Calculated properties

Within r2SCAN, N8Pr5Th3 (R-3m) is found to have an atomic volume of 17.6 A^3/atom.
LaNaO6Ti2 (R32) was studied in r2SCAN, where its atomic volume equals 11.5 A^3/atom.
Within r2SCAN, Ba35GdGe16O4 (Pm) is found to have an atomic volume of 36.1 A^3/atom.
Cd2N3Ti4 (R-3m) was studied in r2SCAN, where its atomic volume equals 12.7 A^3/atom.
Within r²SCAN+rVV10, I2Zn (P1) is found to have an atomic volume of 36.0 A^3/atom.
InSb2Ta6W7 (P4/mmm) was studied in r2SCAN, where its atomic volume equals 18.6 A^3/atom.
Within HSE06, Li2O4SiSr (I-42m) is found to have an atomic volume of 11.1 A^3/atom.
BeGa2SiN4 (Pc) was studied in r2SCAN, where its atomic volume equals 9.7 A^3/atom.
Within r²SCAN+U, Cu2O11Ta4 (C2/c) is found to have an atomic volume of 12.3 A^3/atom.
Within r2SCAN, CoNi3Pt2 (C2/m) is found to have an atomic volume of 12.5 A^3/atom.
Nb31CrGe15B (Cm) was studied in PBEsol, where its atomic volume equals 16.4 A^3/atom.
CuIn10LiRh8 (P4/m) was studied in r²SCAN+rVV10, where its atomic volume equals 16.4 A^3/atom.
Within r2SCAN, Pd2Be (I4/mmm) is found to have an atomic volume of 12.4 A^3/atom.
GaO3Tl (Pnma) was studied in r2SCAN, where its atomic volume equals 11.1 A^3/atom.
Within r2SCAN, Li2SrB14 (P4/mbm) is found to have an atomic volume of 9.1 A^3/atom.
AlBaIr (P4/nmm) was studied in r²SCAN+rVV10, where its atomic volume equals 24.8 A^3/atom.
Within r2SCAN, Al2Se3 (Imm2) is found to have an atomic volume of 25.4 A^3/atom. When Al2Se3 (Cc) is measured, the volume is 24.63 Å³/atom (diffraction).
Within r²SCAN+rVV10, B3LiN6Sr4 (Im-3m) is found to have an atomic volume of 14.6 A^3/atom. Experiment gives it a volume of 14.80 Å³/atom (diffraction).
Bi13Se2 (P-3m1) was studied in r²SCAN+rVV10, where its atomic volume equals 33.8 A^3/atom.
Within r2SCAN, CaZr2C2O (P4/nmm) is found to have an atomic volume of 13.3 A^3/atom.
Within r2SCAN, ordered Mg0.5Zn0.5S (Pna21) is found to have an atomic volume of 21.1 A^3/atom.
Al2Ni5Pd (P4/mmm) was studied in r2SCAN, where its atomic volume equals 11.6 A^3/atom.
PbSSeSn (Cm) was studied in vdW-DF3-opt2, where its atomic volume equals 26.8 A^3/atom.
Be2Ga5P5Se2 (Imm2) was studied in HSE06, where its atomic volume equals 19.5 A^3/atom.
Within r²SCAN+rVV10, BiLa3S3 (P213) is found to have an atomic volume of 26.7 A^3/atom.
Na4O4Si (P-421c) was studied in r2SCAN, where its atomic volume equals 12.2 A^3/atom. In the lab, Na4O4Si (P-1) shows a volume of 12.71 Å³/atom (diffraction).
Mn11Si5 (Amm2) was studied in r2SCAN, where its atomic volume equals 12.8 A^3/atom.
Cu3Se4Si (I-42m) was studied in r²SCAN+rVV10, where its atomic volume equals 20.2 A^3/atom.
Cs2NaLi4SbTe2 (P4/nmm) was studied in HSE06+D3, where its atomic volume equals 26.6 A^3/atom.
Within r2SCAN, Al2Li2N2O2Sr (P42/m) is found to have an atomic volume of 11.1 A^3/atom.
Within r2SCAN, MgO6PtTe (P-31c) is found to have an atomic volume of 11.3 A^3/atom.
IrTe2 (P-3m1) was studied in PBEsol, where its atomic volume equals 23.8 A^3/atom. In experiments on IrTe2 (C2), the volume is 23.77 Å³/atom (100 K, diffraction).